Computed values

[r2SCAN+rVV10] tetragonal RuCoMo₄Nb₆ (space group I4/mmm): net moment = 0.1 μB/atom
[r²SCAN] tetragonal SiS2 (space group I-42d): lattice constant a = 5.545 Å, lattice constant c = 8.695 Å, density = 2.290 g/cm³, mean distance to the nearest neighbour = 2.136 Å, mean distance from S to its 2 nearest neighbours = 2.136 Å; vs experimental value: a = 5.42, c = 8.718 Å (diffraction); SiS2 (orthorhombic, Ibam): density = 2.04 g/cm³